Simulation summary

With DFT-r2SCAN, we obtain for Sn3Th5 (P6_3/mcm, no. 193) an elastic shear modulus of 38.1 GPa, a Young modulus of 97.9 GPa, a Poisson's ratio (μ) of 0.29, a ρ of 10.1 g/cm3, a bulk modulus under hydrostatic loading of 75.7 GPa and an elastic anisotropy index Aᵁ of 0.23.

With DFT-r2SCAN, we obtain for Mg3Zn (Cmcm) an elastic shear modulus of 27.4 GPa, a Young modulus of 68.9 GPa, a Poisson's ratio (μ) of 0.26, a ρ of 2.88 g/cm3, a bulk modulus under hydrostatic loading of 46.7 GPa and an elastic anisotropy index Aᵁ of 0.22. Measurements on Mg3Zn (amorphous) find a density of 2.65 g/cm³ (metallic glass).

Calculations on BaPtF6 (barium hexafluoroplatinate) (R-3m, no. 166) with DFT-r2SCAN yield an elastic shear modulus of 24.9 GPa, a Young modulus of 65.2 GPa, a Poisson's ratio (μ) of 0.31, a ρ of 6.31 g/cm3, a bulk modulus under hydrostatic loading of 57.1 GPa and an elastic anisotropy index Aᵁ of 0.39.

With DFT-r2SCAN, we obtain for Mn3Nb2Zr (P4/mmm, no. 123) an elastic shear modulus of 35.9 GPa, a Young modulus of 95.3 GPa, a Poisson's ratio (μ) of 0.33, a ρ of 7.35 g/cm3, a bulk modulus under hydrostatic loading of 91.0 GPa and an elastic anisotropy index Aᵁ of 0.14.

Calculations on Sr2PdGa3 (P-6m2) with DFT-r2SCAN yield an elastic shear modulus of 24.4 GPa, a Young modulus of 63.0 GPa, a Poisson's ratio (μ) of 0.29, a ρ of 5.38 g/cm3, a bulk modulus under hydrostatic loading of 47.1 GPa and an elastic anisotropy index Aᵁ of 0.47.

Calculations on C10H10Br2N2O3 (P-1, no. 2) with r²SCAN+rVV10 yield an elastic shear modulus of 4.1 GPa, a Young modulus of 11.1 GPa, a Poisson's ratio (μ) of 0.35, a ρ of 2.10 g/cm3, a bulk modulus under hydrostatic loading of 10.7 GPa and an elastic anisotropy index Aᵁ of 6.4.

Calculations on BaO6 (C2/c, no. 15) with DFT-r2SCAN yield an elastic shear modulus of 9.3 GPa, a Young modulus of 24.8 GPa, a Poisson's ratio (μ) of 0.33, a ρ of 3.40 g/cm3, a bulk modulus under hydrostatic loading of 23.6 GPa and an elastic anisotropy index Aᵁ of 4.4.

With r²SCAN+rVV10, we obtain for CrCu2Te4 (I-42m, no. 121) an elastic shear modulus of 12.2 GPa, a Young modulus of 31.8 GPa, a Poisson's ratio (μ) of 0.30, a ρ of 6.21 g/cm3, a bulk modulus under hydrostatic loading of 26.2 GPa and an elastic anisotropy index Aᵁ of 0.44.

Calculations on Ge5La8P (I-4, no. 82) with DFT-r2SCAN yield an elastic shear modulus of 28.6 GPa, a Young modulus of 72.9 GPa, a Poisson's ratio (μ) of 0.28, a ρ of 6.15 g/cm3, a bulk modulus under hydrostatic loading of 54.0 GPa and an elastic anisotropy index Aᵁ of 0.10.

With r²SCAN+rVV10, we obtain for Cl4LuNa (Pbcn, no. 60) an elastic shear modulus of 10.6 GPa, a Young modulus of 27.5 GPa, a Poisson's ratio (μ) of 0.30, a ρ of 3.61 g/cm3, a bulk modulus under hydrostatic loading of 22.0 GPa and an elastic anisotropy index Aᵁ of 0.33.

With r²SCAN+U, we obtain for AuCoO2 (R-3m, no. 166) an elastic shear modulus of 76.7 GPa, a Young modulus of 205 GPa, a Poisson's ratio (μ) of 0.34, a ρ of 10.9 g/cm3, a bulk modulus under hydrostatic loading of 209 GPa and an elastic anisotropy index Aᵁ of 1.8.

Calculations on EuSi2 (europium disilicide) (I4_1/amd, no. 141) with DFT-r2SCAN yield an elastic shear modulus of 49.5 GPa, a Young modulus of 119 GPa, a Poisson's ratio (μ) of 0.20, a ρ of 5.55 g/cm3, a bulk modulus under hydrostatic loading of 62.5 GPa and an elastic anisotropy index Aᵁ of 0.39. Experiment gives it a density of 5.46 g/cm³ (tetragonal).

With DFT-r2SCAN, we obtain for Nb2PtAl3 (P63/mmc) an elastic shear modulus of 113 GPa, a Young modulus of 281 GPa, a Poisson's ratio (μ) of 0.24, a ρ of 8.20 g/cm3, a bulk modulus under hydrostatic loading of 179 GPa and an elastic anisotropy index Aᵁ of 0.02.

With DFT-r2SCAN, we obtain for Ba3Ru4Ga4 (I-43m) an elastic shear modulus of 26.1 GPa, a Young modulus of 69.8 GPa, a Poisson's ratio (μ) of 0.34, a ρ of 7.33 g/cm3, a bulk modulus under hydrostatic loading of 70.7 GPa and an elastic anisotropy index Aᵁ of 0.70.

Calculations on Co5Hf4Zr (P4/mmm, no. 123) with DFT-r2SCAN yield an elastic shear modulus of 81.4 GPa, a Young modulus of 206 GPa, a Poisson's ratio (μ) of 0.27, a ρ of 11.4 g/cm3, a bulk modulus under hydrostatic loading of 148 GPa and an elastic anisotropy index Aᵁ of 0.01.

Calculations on CTi3Zn3 (Fd-3m, no. 227) with DFT-r2SCAN yield an elastic shear modulus of 98.1 GPa, a Young modulus of 239 GPa, a Poisson's ratio (μ) of 0.22, a ρ of 6.15 g/cm3, a bulk modulus under hydrostatic loading of 141 GPa and an elastic anisotropy index Aᵁ of 0.00.

Calculations on C12H14Cl2N2Sn (P21/c) with r²SCAN+rVV10 yield an elastic shear modulus of 9.5 GPa, a Young modulus of 24.2 GPa, a Poisson's ratio (μ) of 0.27, a ρ of 1.87 g/cm3, a bulk modulus under hydrostatic loading of 11.8 GPa and an elastic anisotropy index Aᵁ of 8.4.

With DFT-r2SCAN, we obtain for Al2BaP2 (P2_1/c, no. 14) an elastic shear modulus of 31.5 GPa, a Young modulus of 77.9 GPa, a Poisson's ratio (μ) of 0.24, a ρ of 3.45 g/cm3, a bulk modulus under hydrostatic loading of 48.7 GPa and an elastic anisotropy index Aᵁ of 0.70.

With DFT-r2SCAN, we obtain for CaZn2(OH)6·2H2O (P2_1/c, no. 14) an elastic shear modulus of 17.0 GPa, a Young modulus of 44.1 GPa, a Poisson's ratio (μ) of 0.30, a ρ of 2.65 g/cm3, a bulk modulus under hydrostatic loading of 33.7 GPa and an elastic anisotropy index Aᵁ of 0.81.

Calculations on GaPt9Y2 (P4/mmm, no. 123) with DFT-r2SCAN yield an elastic shear modulus of 68.3 GPa, a Young modulus of 184 GPa, a Poisson's ratio (μ) of 0.35, a ρ of 16.9 g/cm3, a bulk modulus under hydrostatic loading of 200 GPa and an elastic anisotropy index Aᵁ of 0.35.

With DFT-r2SCAN, we obtain for B2Ru5SiZr2 (P4/mbm, no. 127) an elastic shear modulus of 136 GPa, a Young modulus of 347 GPa, a Poisson's ratio (μ) of 0.28, a ρ of 9.38 g/cm3, a bulk modulus under hydrostatic loading of 261 GPa and an elastic anisotropy index Aᵁ of 0.16.

With DFT-r2SCAN, we obtain for AgBaGa2Ge (Imm2, no. 44) an elastic shear modulus of 30.2 GPa, a Young modulus of 77.0 GPa, a Poisson's ratio (μ) of 0.27, a ρ of 6.68 g/cm3, a bulk modulus under hydrostatic loading of 56.4 GPa and an elastic anisotropy index Aᵁ of 0.19.

Calculations on FeMg14O16V (P4/mmm, no. 123) with r²SCAN+U yield an elastic shear modulus of 125 GPa, a Young modulus of 302 GPa, a Poisson's ratio (μ) of 0.20, a ρ of 3.87 g/cm3, a bulk modulus under hydrostatic loading of 169 GPa and an elastic anisotropy index Aᵁ of 0.05.

With r²SCAN+rVV10, we obtain for AgSbTe2 (silver antimony telluride) (P4/mmm, no. 123) an elastic shear modulus of 23.0 GPa, a Young modulus of 61.2 GPa, a Poisson's ratio (μ) of 0.33, a ρ of 7.26 g/cm3, a bulk modulus under hydrostatic loading of 60.2 GPa and an elastic anisotropy index Aᵁ of 2.0. Experimentally, AgSbTe2 (Fm-3m) has a density of 7.12 g/cm³ (composition may be Ag19Sb29Te52). Experimentally, AgSbTe2 (rocksalt (B1), disordered Ag/Sb, Fm-3m) has a bulk modulus of 45 GPa (powder, 300 K, high-pressure X-ray diffraction).